Computed values

Calculations on Ta2PdSe6 (C2/m, no. 12) with r²SCAN+rVV10 yield a formation enthalpy of -0.79 eV per atom. Calculations on ordered Hf0.5Ti0.5Nb (F-43m, no. 216) with r2SCAN yield a formation enthalpy of 0.07 eV per atom. With r2SCAN, we obtain for TbB3O6 (terbium metaborate) (P1, no. 1) a formation enthalpy of -2.94 eV per atom. With r2SCAN, we obtain for AlSi31C28N4 (P-43m, no. 215) a formation enthalpy of -0.36 eV per atom. With r²SCAN+rVV10, we obtain for K2InGaSn4 (Cc) a formation enthalpy of -0.27 eV per atom. With r2SCAN, we obtain for Pa2PbC (R-3m, no. 166) a formation enthalpy of -0.39 eV per atom. Calculations on Rb2UWSb2O12 (P2, no. 3) with r2SCAN yield a formation enthalpy of -2.15 eV per atom. With r2SCAN, we obtain for Na3B7O12 (F-43c, no. 219) a formation enthalpy of -2.51 eV per atom. With r2SCAN, we obtain for NaPtH3 (Cmcm, no. 63) a formation enthalpy of -0.25 eV per atom. Calculations on Ga3Al2As5 (C2) with HSEsol yield a formation enthalpy of -0.51 eV per atom. With r²SCAN+rVV10, we obtain for Cu2HgSnTe3S (Cm, no. 8) a formation enthalpy of -0.20 eV per atom. Calculations on TiNb3O6 (R-3, no. 148) with r²SCAN+U yield a formation enthalpy of -2.84 eV per atom. Calculations on Na4NiO3 (P2_1/c, no. 14) with r²SCAN+U yield a formation enthalpy of -1.28 eV per atom. With r²SCAN+rVV10, we obtain for TlBiS2 (thallium bismuth sulfide) (R-3m, no. 166) a formation enthalpy of -0.50 eV per atom. With r2SCAN, we obtain for BaLa2Th(BO3)4 (P-1, no. 2) a formation enthalpy of -3.29 eV per atom. In experiments on YCu (Pm-3m), the formation enthalpy is -39 kJ/mol. With r²SCAN+rVV10, we obtain for YCu (Pm-3m) a formation enthalpy of -0.21 eV per atom. Calculations on Ti2Co (Fd-3m, no. 227) with r2SCAN yield a formation enthalpy of -0.21 eV per atom. With r2SCAN, we obtain for BaFe2S3 (Pmc2_1, no. 26) a formation enthalpy of -1.24 eV per atom. Calculations on CH2ClF (chlorofluoromethane) (P2_1, no. 4) with rev-vdW-DF2 yield a formation enthalpy of -0.64 eV per atom. Calculations on Sr2Ag4Nb3O10 (P-42m, no. 111) with r²SCAN+rVV10 yield a formation enthalpy of -2.38 eV per atom. Calculations on hexagonal InGaO3 (P6_3/mmc, no. 194) with HSE06 yield a formation enthalpy of -1.79 eV per atom. Calculations on La2MgO4 (Cmce, no. 64) with PBE0 yield a formation enthalpy of -3.30 eV per atom. With r²SCAN+rVV10, we obtain for ordered Ga0.5Al0.5Bi (I-42d, no. 122) a formation enthalpy of 0.02 eV per atom. Calculations on IrGaSi6 (R-3m, no. 166) with r2SCAN yield a formation enthalpy of -0.15 eV per atom.